Computed values

- Au2(SeO3)2(SeO4) (Cmc21): r2SCAN with independent particles and HSE06's gap Abbe number (ν_d) 18.9, variation of the optical absorption onset with polarisation 0.30 eV, ion-clamped dielectric constant within the independent-particle approximation (IPA) 4.08, theoretical maximum solar cell efficiency for a film 500 nm thick 2.4 %, linear absorption coefficient at a wavelength of 589 nm 0.00 per μm
- orthorhombic CaTiO3 (Pnma): r2SCAN with independent particles and HSE06's gap Abbe number (ν_d) 18.9, variation of the optical absorption onset with polarisation 0.01 eV, ion-clamped dielectric constant within the independent-particle approximation (IPA) 4.98, theoretical maximum solar cell efficiency for a film 500 nm thick 0.0 %, linear absorption coefficient at a wavelength of 589 nm 0.00 per μm [lab value: electronic permittivity 6 (300 K)]
- wurtzite GaN: r2SCAN with independent particles and HSE06's gap Abbe number (ν_d) 22.2, variation of the optical absorption onset with polarisation 0.02 eV, ion-clamped dielectric constant within the independent-particle approximation (IPA) 4.94, theoretical maximum solar cell efficiency for a film 500 nm thick 2.6 %, linear absorption coefficient at a wavelength of 589 nm 0.00 per μm [lab value: electronic permittivity 5.3]
- SrBi4Ti4O15 (Cmc21): r2SCAN with independent particles and HSE06's gap Abbe number (ν_d) 23.8, variation of the optical absorption onset with polarisation 0.14 eV, ion-clamped dielectric constant within the independent-particle approximation (IPA) 5.32, theoretical maximum solar cell efficiency for a film 500 nm thick 0.0 %, linear absorption coefficient at a wavelength of 589 nm 0.00 per μm
- double perovskite Ba2NiMoO6 (Fm-3m): r2SCAN+U with independent particles and r2SCAN+U's gap Abbe number (ν_d) 8.4, ion-clamped dielectric constant within the independent-particle approximation (IPA) 5.79, linear absorption coefficient at a wavelength of 589 nm 0.00 per μm, theoretical maximum solar cell efficiency for a film 30 nm thick 2.28 %
- stibioclaudetite (SbAsO3): r2SCAN with independent particles and HSE06's gap Abbe number (ν_d) 24.0, variation of the optical absorption onset with polarisation 0.23 eV, ion-clamped dielectric constant within the independent-particle approximation (IPA) 4.30, theoretical maximum solar cell efficiency for a film 500 nm thick 0.0 %, linear absorption coefficient at a wavelength of 589 nm 0.00 per μm
- Cd2GeO4 (R-3): r2SCAN with independent particles and HSE06's gap Abbe number (ν_d) 17.4, variation of the optical absorption onset with polarisation 0.03 eV, ion-clamped dielectric constant within the independent-particle approximation (IPA) 3.19, theoretical maximum solar cell efficiency for a film 500 nm thick 2.6 %, linear absorption coefficient at a wavelength of 589 nm 0.00 per μm
- Mg2OsH6 (Fm-3m): r2SCAN with independent particles and HSE06's gap Abbe number (ν_d) 33.8, variation of the optical absorption onset with polarisation 0.00 eV, ion-clamped dielectric constant within the independent-particle approximation (IPA) 4.73, theoretical maximum solar cell efficiency for a film 500 nm thick 0.0 %, linear absorption coefficient at a wavelength of 589 nm 0.00 per μm
- pyrochlore Mn2In2O7: r2SCAN+rVV10 with independent particles and HSE06's gap Abbe number (ν_d) 13.8, variation of the optical absorption onset with polarisation 0.00 eV, ion-clamped dielectric constant within the independent-particle approximation (IPA) 6.00, linear absorption coefficient at a wavelength of 589 nm 0.00 per μm
- ZnGeO3 (Pnma): r2SCAN with independent particles and HSE06's gap Abbe number (ν_d) 44.2, variation of the optical absorption onset with polarisation 0.20 eV, ion-clamped dielectric constant within the independent-particle approximation (IPA) 3.93, theoretical maximum solar cell efficiency for a film 500 nm thick 0.0 %, linear absorption coefficient at a wavelength of 589 nm 0.00 per μm
- Cu2MgSiSeS3 (Pmn21): r2SCAN+rVV10 with independent particles and HSE06's gap Abbe number (ν_d) 13.7, variation of the optical absorption onset with polarisation 0.18 eV, ion-clamped dielectric constant within the independent-particle approximation (IPA) 5.97, theoretical maximum solar cell efficiency for a film 500 nm thick 4.3 %, linear absorption coefficient at a wavelength of 589 nm 0.00 per μm
- Y3Ge6N11 (P4bm): r2SCAN with independent particles and HSE06's gap Abbe number (ν_d) 26.0, variation of the optical absorption onset with polarisation 0.08 eV, ion-clamped dielectric constant within the independent-particle approximation (IPA) 4.98, theoretical maximum solar cell efficiency for a film 500 nm thick 0.0 %, linear absorption coefficient at a wavelength of 589 nm 0.00 per μm
- LiCu5I6 (C2): r2SCAN with independent particles and HSE06's gap Abbe number (ν_d) 16.0, variation of the optical absorption onset with polarisation 0.01 eV, ion-clamped dielectric constant within the independent-particle approximation (IPA) 4.84, theoretical maximum solar cell efficiency for a film 500 nm thick 3.9 %, linear absorption coefficient at a wavelength of 589 nm 0.00 per μm
- PaTaO5 (C2/c): r2SCAN with independent particles and HSE06's gap Abbe number (ν_d) 28.2, variation of the optical absorption onset with polarisation 0.14 eV, ion-clamped dielectric constant within the independent-particle approximation (IPA) 4.45, theoretical maximum solar cell efficiency for a film 500 nm thick 0.0 %, linear absorption coefficient at a wavelength of 589 nm 0.00 per μm
- Rb2AgRhCl6 (P-3m1): r2SCAN+rVV10 with independent particles and HSE06's gap Abbe number (ν_d) 17.8, variation of the optical absorption onset with polarisation 0.25 eV, ion-clamped dielectric constant within the independent-particle approximation (IPA) 3.46, theoretical maximum solar cell efficiency for a film 500 nm thick 4.2 %, linear absorption coefficient at a wavelength of 589 nm 0.00 per μm
- MgMnSiO4 olivine: r2SCAN+U with independent particles and r2SCAN+U's gap Abbe number (ν_d) 44.7, variation of the optical absorption onset with polarisation 0.60 eV, ion-clamped dielectric constant within the independent-particle approximation (IPA) 3.03, linear absorption coefficient at a wavelength of 589 nm 0.00 per μm, theoretical maximum solar cell efficiency for a film 50 nm thick 0.0 %
- TeO2 (P212121): r2SCAN with independent particles and HSE06's gap Abbe number (ν_d) 19.7, variation of the optical absorption onset with polarisation 0.02 eV, ion-clamped dielectric constant within the independent-particle approximation (IPA) 4.99, theoretical maximum solar cell efficiency for a film 500 nm thick 0.0 %, linear absorption coefficient at a wavelength of 589 nm 0.00 per μm [lab value: TeO2 (alpha, tetragonal paratellurite, P41212): electronic permittivity 5.38 (single crystal, along c, 300 K, FT-IR reflectance)]
- CsAlS2 (C2/c): r2SCAN+rVV10 with independent particles and HSE06's gap Abbe number (ν_d) 26.8, variation of the optical absorption onset with polarisation 0.20 eV, ion-clamped dielectric constant within the independent-particle approximation (IPA) 3.94, theoretical maximum solar cell efficiency for a film 500 nm thick 0.0 %, linear absorption coefficient at a wavelength of 589 nm 0.00 per μm